Crystal  Space group  System  measured  Method  Result
dibarium titanate  P2_1/c, #14  Ca_Ba defect (8-fold site), 1/8 substitution  -  DD-r²SCANH  calculated max. energy gap near EF 6.853 eV; calculated energy of the lowest unoccupied state relative to the highest occupied state 6.853 eV
γ-dinickel orthosilicate  -  Li_Ni defect, 1/8 substitution  -  HSE06 hybrid DFT  calculated max. energy gap near EF 2.692 eV; calculated energy of the lowest unoccupied state relative to the highest occupied state 0.000 eV; net μ_spin per cell 13 μ_B; maximum spin magnetic moment on a single atom 1.690 μ_B
Hf2S4Se2Zr  -  two-dimensional crystal  -  HISS  calculated max. energy gap near EF 2.195 eV; calculated energy of the lowest unoccupied state relative to the highest occupied state 2.195 eV
CsKNaP (cesium potassium sodium phosphide)  P-3m1, #164  -  -  HISS  calculated max. energy gap near EF 1.217 eV; calculated energy of the lowest unoccupied state relative to the highest occupied state 1.217 eV
Cd4STe4Zn  R3m, #160  Se_Te defect (site 1 of 4), 1/16 substitution  -  r2SCAN meta-GGA  calculated max. energy gap near EF 0.765 eV; calculated energy of the lowest unoccupied state relative to the highest occupied state 0.765 eV
ScGa4Al3N8 (scandium gallium aluminum nitride)  Cm, #8  -  -  M06-SX  calculated max. energy gap near EF 4.436 eV; calculated energy of the lowest unoccupied state relative to the highest occupied state 4.436 eV
Mg2N3P  Cmc2_1, #36  -  band gap = 5.3 eV (powder, N K-edge X-ray emission and absorption spectroscopy)  DD-RSH-CAM  calculated max. energy gap near EF 6.107 eV; calculated energy of the lowest unoccupied state relative to the highest occupied state 6.107 eV
wurtzite zinc telluride  -  Si_Te defect, 1/18 substitution  ZnTe (P63mc): band gap = 2.3 eV (nanostructure, micro-photoluminescence of single nanowires at room temperature)  HSE06 hybrid DFT  calculated max. energy gap near EF 1.996 eV; calculated energy of the lowest unoccupied state relative to the highest occupied state 0.000 eV
Cs5CuAs2  R-3m  Rb substituting for Cs (14-fold site), 1 in 20  -  GGA-PBEsol  calculated max. energy gap near EF 0.745 eV; calculated energy of the lowest unoccupied state relative to the highest occupied state 0.745 eV
Bi3InO6 (bismuth indium oxide)  R-3, #148  Zn_In defect (site 2 of 2), 1/4 substitution  -  HSE06 hybrid DFT  calculated max. energy gap near EF 2.998 eV; calculated energy of the lowest unoccupied state relative to the highest occupied state 0.000 eV; net μ_spin per cell 1 μ_B; maximum spin magnetic moment on a single atom 0.093 μ_B
MgCd2Zn2O5  I-4m2  -  -  DFT-LDA  calculated max. energy gap near EF 0.403 eV; calculated energy of the lowest unoccupied state relative to the highest occupied state 0.403 eV
Ba3CaTa2O9  P-3m1  -  -  DFT-LDA  calculated max. energy gap near EF 3.288 eV; calculated energy of the lowest unoccupied state relative to the highest occupied state 3.288 eV